First-principles data

* orthorhombic CrTi2N3 (Immm, no. 71): SevenNet-l3i5 (machine-learned potential) Voigt–Reuss–Hill shear modulus 88.76 GPa, Young's modulus E in the Hill approximation 237.0 GPa
* tetragonal HfCr2CN2 (I4/mmm, no. 139), +4.5% shear strain between [110] and [001]: MACE-MPA-0 (machine-learned potential) (remark: not the ground state) E_strained − E_unstrained 2.114 meV atom⁻¹, τ_shear 2.246 GPa
* MoSi (Cmmm): PBEsol mass density 7.303 g/cm^3, mean nearest-neighbour distance 2.519 Å, lattice parameter a 3.245 Å, unit-cell parameter b 4.511 Å, c 3.853 Å, average distance from the Mo site to its 12 nearest neighbors 2.755 Å
* monoclinic V2Ti2CN (C2/m, no. 12), +1% biaxial strain in the (001) plane, other dimensions held: PET-OMAD-S (machine-learned potential) E_strained − E_unstrained 3.832 meV atom⁻¹, direction-averaged in-plane stress σip (positive for tension) 5.276 GPa
* cubic CdMg2 (Fm-3m, no. 225): vdW-DF2 lowest zone-center optical phonon frequency (negative if imaginary) 166.4 cm-1
* hexagonal ZnK6Se4 (P63mc, no. 186), at 0.5 GPa: r2SCAN volume change -2.171 %
* WTaS4, isolated sheet: RPBE E_vac − EF 5.75 eV
* TiHf2NbSi8 (Pmm2): PW91 atomic volume 15.7 Å3/atom
* FeCoNi2B4 (Pmm2), Pmm2 order with 40% unlike pairs: LDA magnetic moment per atom 0.16 μB/atom
* tetragonal Al2NiTa (I-4m2, no. 119), -3% uniaxial strain along [001]: MACE-MPA-0 (machine-learned potential) E_strained − E_unstrained 4.797 meV atom⁻¹, uniaxial stress σ (positive in tension) -3.331 GPa
* rutile CrO2: SevenNet-l3i5 (machine-learned potential) (remark: not the ground state) atomic volume 10.0 Å3/atom; vs observed: volume = 9.50 Å³/atom (diffraction)
* tetragonal Hf2Ba2O5S (I4/mmm, no. 139): PBE hole effective mass mh* harmonically averaged over directions 0.506 m_e
* orthorhombic ZnB4Sn (Pmmm, no. 47): rev-vdW-DF2 formation energy per atom 0.55 eV per atom
* cubic Ti3Ge (Pm-3n, no. 223): r2SCAN D(E) averaged from about 0.2 eV below to about 0.2 eV above EF 1.434 states/eV per atom
* trigonal CuScS2 (P3m1, no. 156), -1.6% uniaxial strain along [0001]: PBEsol0 calculated bandgap energy 2.54 eV; vs observed: unstrained CuScS2 (P3m1): band gap = 2.05 eV (powder, diffuse reflection spectroscopy)
* trigonal AlGaNAs (P3m1, no. 156), on the lattice of GaAlNP: PBEsol+D3(BJ) D(E) averaged from about 0.2 eV below to about 0.2 eV above EF 0.071 states/eV per atom
* tetragonal ZrCdO2Br2 (P4mm, no. 99), at 4 GPa: LDA hole effective mass mh* harmonically averaged over directions 1.547 m_e
* rhombohedral AlAuCl4 (R-3m, no. 166): rVV10 atomic volume 22.2 Å3/atom
* cubic InRuZrMg (F-43m, no. 216): PBEsol atomic volume 18.1 Å3/atom
* cubic NiCu7 (Fm-3m, no. 225), -1.6% biaxial strain in the (001) plane: PBEsol mass density 9.440 g/cm^3, mean nearest-neighbour distance 2.471 Å, shortest Ni–neighbor distance in the first coordination shell 2.471 Å, longest Ni bond length in the first coordination shell 2.518 Å, strain perpendicular to the (001) plane 2.155 %
* layered perovskite Sr2RuO4 (I4/mmm), -0.8% biaxial strain in the (001) plane: PBE lattice parameter a 3.851 Å, c 12.99 Å, mass density 5.868 g/cm^3, mean nearest-neighbour distance 2.131 Å, shortest Ru–neighbor distance in the first coordination shell 1.925 Å, longest Ru bond length in the first coordination shell 2.107 Å; vs observed: unstrained Sr2RuO4 (K2NiF4 type, I4/mmm): a = 3.87, c = 12.74 Å, density = 5.911 g/cm³
* orthorhombic Hf2YLaO7 (Imma, no. 74): PBE0@PBE calculated bandgap energy 6.24 eV
* ScBiSb2Se2Te4, sheet, +1.5% uniaxial strain along a shortest lattice vector: PBE conduction-band effective mass 0.17 m_e
* K2Br3 (R-3c): PBEsol lattice parameter a 8.716 Å, c 16.00 Å, mass density 3.009 g/cm^3, mean nearest-neighbour distance 3.200 Å, shortest Br–neighbor distance in the first coordination shell 3.200 Å, longest Br bond length in the first coordination shell 3.223 Å
* cubic ZnS: r2SCAN structural energy difference relative to the P63mc form -0.52 meV atom⁻¹
* fcc Cu, -1% biaxial strain in the (001) plane: GFN1-xTB (tight binding) E_strained − E_unstrained 0.539 meV atom⁻¹, direction-averaged in-plane stress σip (positive for tension) -0.696 GPa
* AuCrS2 (R3m): PW91 magnetic moment per atom 0.75 μB/atom
* monoclinic Al3In3As2Sb4 (Cm, no. 8), +1.5% uniaxial strain along [001]: PBE E_strained − E_unstrained 1.418 meV atom⁻¹, uniaxial stress σ (positive in tension) 0.977 GPa
* post-perovskite Ga2O3: MACE-MPA-0+D3(BJ) (machine-learned potential) formation energy per atom -1.85 eV per atom; vs observed: Ga2O3 (β, C2/m): formation enthalpy = -260.3 kcal/mol (298 K)
* orthorhombic NbBiSr2O6 (Pmm2, no. 25): revTPSS conduction-band effective mass 1.76 m_e
* monoclinic AgLiP2S6 (C2, no. 5): PBEsol lattice parameter a 11.08 Å, unit-cell parameter b 6.827 Å, c 6.606 Å, mass density 3.033 g/cm^3, mean nearest-neighbour distance 2.146 Å, lattice parameter β (conventional cell) 126.0 °
* cubic YCa (Pm-3m, no. 221): MACE-MPA-0 (machine-learned potential) atomic volume 36.4 Å3/atom